Calculations on AlGe2MoN5 (Imm2, #44) with r2SCAN meta-GGA yield an energy of formation of -0.6 eV/atom. With r²SCAN+U, we obtain for Ca2Cu3O5 (Cmmm, #65) a bulk modulus of 127 GPa. Calculations on CrRuTe3 (P2/m) with r²SCAN+rVV10 yield a volume of 23 Å³/atom. With r²SCAN+rVV10, we obtain for GeRuTeO7 (C2, #5) a density of 6.65 g/cm³ and a cohesive energy of 4.59 eV/atom. With AFQMC on the volume (with the RPA's size correction), we obtain for SrCuSF (P4/nmm) a volume by AFQMC of 16.76 Å³ per atom, a correction by AFQMC to the volume of -0.1 % and a bulk modulus by AFQMC of 71 GPa. Experimentally, it has a volume of 16.94 Å³/atom (diffraction). With r²SCAN+rVV10, we obtain for Ir2VO7 (P-1, #2) a density of 8.76 g/cm³, an energy above competing phases of 39 meV/atom, a cohesive energy of 5.44 eV/atom and a states at Fermi level of 0.33 per eV per atom. With r2SCAN meta-GGA, we obtain for hexagonal iron monogermanide (P6/mmm, #191) a theoretical band gap of 0.0 eV. When it is measured, the band gap is 0 eV (hexagonal kagome (CoSn type), metallic, no gap). With r2SCAN meta-GGA, we obtain for TiFeAl (I4mm, #107) a volume of 14 Å³/atom.